{"formula": "Ba2InSbS5", "sg": "Cmc2_1", "xc": "r²SCAN+rVV10", "remark": "has imaginary modes; without LO-TO splitting", "highest optical phonon frequency at Γ [cm-1]": 342}
{"formula": "Ni2In-type barium hydride", "xc": "r²SCAN", "remark": "has imaginary modes; without LO-TO splitting", "highest optical phonon frequency at Γ [cm-1]": 960}
{"formula": "Cr2MoF8", "sg": "C2/m", "xc": "r²SCAN+U", "remark": "has imaginary modes; without LO-TO splitting", "highest optical phonon frequency at Γ [cm-1]": 631}
{"formula": "GeSiON2", "sg": "Cm", "xc": "r²SCAN", "remark": "without LO-TO splitting", "highest optical phonon frequency at Γ [cm-1]": 1064}
{"formula": "TbGa3", "sg": "P6_3/mmc", "xc": "r²SCAN", "remark": "without LO-TO splitting", "highest optical phonon frequency at Γ [cm-1]": 209}
{"formula": "SrCrVO5", "sg": "C2/c", "xc": "r²SCAN+U", "remark": "without LO-TO splitting", "highest optical phonon frequency at Γ [cm-1]": 878}
{"formula": "CaCu2S2", "sg": "P-3m1", "xc": "r²SCAN", "remark": "without LO-TO splitting", "highest optical phonon frequency at Γ [cm-1]": 308}
{"formula": "SrGeV2O8", "sg": "C2/m", "xc": "r²SCAN", "remark": "has imaginary modes; without LO-TO splitting", "highest optical phonon frequency at Γ [cm-1]": 974}
{"formula": "YMnSi", "sg": "P4/nmm", "xc": "r²SCAN", "remark": "without LO-TO splitting", "highest optical phonon frequency at Γ [cm-1]": 307}
{"formula": "CdGa2SnAs4", "sg": "I-42m", "xc": "r²SCAN+rVV10", "remark": "without LO-TO splitting", "highest optical phonon frequency at Γ [cm-1]": 248}
{"formula": "half-Heusler NbIrGe", "xc": "r²SCAN", "remark": "without LO-TO splitting", "highest optical phonon frequency at Γ [cm-1]": 219}
{"formula": "BaMo2F8", "sg": "Immm", "xc": "r²SCAN+U", "remark": "without LO-TO splitting", "highest optical phonon frequency at Γ [cm-1]": 531}
{"formula": "V3Sn", "sg": "Pm-3n", "xc": "r²SCAN", "remark": "without LO-TO splitting", "highest optical phonon frequency at Γ [cm-1]": 254}
{"formula": "Ho2CuGe4O12", "sg": "P-1", "xc": "r²SCAN", "remark": "without LO-TO splitting", "highest optical phonon frequency at Γ [cm-1]": 888}
{"formula": "Co4Ta2O9", "sg": "P-3c1", "xc": "r²SCAN+U", "remark": "without LO-TO splitting", "highest optical phonon frequency at Γ [cm-1]": 798, "experimental value": "highest zone-centre phonon 799 cm⁻¹ (polycrystal, 295 K, Raman)"}
{"formula": "CuCrTeO6", "sg": "P4_2nm", "xc": "PBEsol+U", "remark": "has imaginary modes; without LO-TO splitting", "highest optical phonon frequency at Γ [cm-1]": 743}